Computed values

Ni [Fm-3m] | optB86b-vdW | bulk modulus: 212 GPa; vs experiment: bulk modulus = 177.3 GPa (293 K, unmagnetised, soft)
Li₂Mg [Cmcm, #63], at the lattice parameters of Li₂In | PET-OMat-S (machine-learned potential) | bulk modulus: 26 GPa
rock-salt YN [Fm-3m] | PW91 | bulk modulus: 161 GPa
Ga₂Pb [Fd3̄m, #227] | PET-OMat-S (machine-learned potential) | bulk modulus: 37 GPa
Ti₂Nb₃CrN₆ [Cm, #8] | PET-OMat-S (machine-learned potential) | bulk modulus: 260 GPa
hcp Ag [P63/mmc], started as hcp | PET-OMAD-S (machine-learned potential) | bulk modulus: 115 GPa; vs experiment: Ag (Fm-3m): bulk modulus = 105 GPa (adiabatic)
SrI2 [Fm-3m] | MACE-MPA-0 (machine-learned potential) | bulk modulus: 24 GPa
CaMgHfGe₂ [Cmmm, #65] | DFT (PBE) | bulk modulus: 69 GPa
Fe₂Co₄InSi [R3̄m, #166] | MACE-MPA-0 (machine-learned potential) | bulk modulus: 191 GPa
PtNi₃Ge₂Si₂ [Pm, #6] | SevenNet-0 (machine-learned potential) | bulk modulus: 146 GPa
NiFeCo [I4mm, #107] | MACE-MPA-0 (machine-learned potential) | bulk modulus: 173 GPa; vs experiment: NiFeCo (alloy, Fm-3m): bulk modulus = 177 GPa (from single-crystal sound velocities)
Mg₂MoN₂F [P6̄m2, #187] | PET-MAD-S 1.6 (machine-learned potential) | bulk modulus: 165 GPa
B2NP [P-6m2] | rev-vdW-DF2 | bulk modulus: 93 GPa
Ba3HfSnO7 [I4mm] | MACE-MPA-0 (machine-learned potential) | bulk modulus: 118 GPa
ScTl₃C₃ [P6₃/mmc, #194] | DFT (PBE) | bulk modulus: 73 GPa
Hf₃CoPd₂Ge₃ [Amm2, #38] | SevenNet-0 (machine-learned potential) | bulk modulus: 151 GPa
wurtzite AlAs [P6₃mc, #186] | DFT (PBEsol) | bulk modulus: 72 GPa; vs experiment: AlAs (zincblende, F-43m): bulk modulus = 74.4 GPa
Fe [Im-3m], started as Fmmm | DFT (PBEsol) | bulk modulus: 227 GPa; vs experiment: bulk modulus = 173 GPa (α, bcc, single crystal, 298 K, derived from measured single-crystal elastic constants)
Na₂MgZnAs₂ [P4̄m2, #115] | DFT-LDA | bulk modulus: 43 GPa
zinc-blende SiGe [F4̄3m, #216] | DFT (PBE) | bulk modulus: 74 GPa
HfVN₂ [Imm2, #44] | PET-OMat-S (machine-learned potential) | bulk modulus: 266 GPa
Ba₂HfCrO₆ [P4/mmm, #123] | SevenNet-l3i5 (machine-learned potential) | bulk modulus: 154 GPa
Mg₂Zn₂Se₃Te [Pm, #6] | PET-OMAD-S (machine-learned potential) | bulk modulus: 49 GPa
Na₂TaBiO₆ [P4/mmm, #123] | MACE-MPA-0 (machine-learned potential) | bulk modulus: 137 GPa